Task: estimate the r2SCAN result for BeZn3Se4 (I-42m).
Answer: volume 21.1 Å³ per atom

Experiment gives Lu2C3N6 (R32) a volume of 15.16 Å³/atom (293 K, diffraction).
Task: estimate the HSE06 result for Lu2C3N6 (C2/m, no. 12).
Answer: volume 12.2 Å³ per atom

Q: What does CHGNet 0.3.0 (machine-learned potential) give for Mn4Ni5 (I4/mmm, no. 139) (under biaxial strain of -1.5% in the (001) plane) (remark: not the ground state)?
A: The volume is 11.7 Å³ per atom.

Task: estimate the BEEF-vdW result for Cd2LaPt (Cmcm, no. 63).
Answer: volume 24.4 Å³ per atom

Task: estimate the PBEsol result for Ru3AlCo3 (R3m, no. 160) (remark: not the ground state).
Answer: volume 12.3 Å³ per atom

Q: What does SevenNet-l3i5 (machine-learned potential) give for SrCu3InSe4 (Ama2)?
A: The volume is 23.6 Å³ per atom.

Q: What does r2SCAN give for TiWNiAl5 (P2, no. 3) (+1.5% axial strain in the [010] direction)?
A: The volume is 14.7 Å³ per atom.

Q: What does HSE06 give for silver tetracyanoborate (P-43m, no. 215) (under biaxial strain of -1.6% in the (001) plane)?
A: The volume is 19.2 Å³ per atom.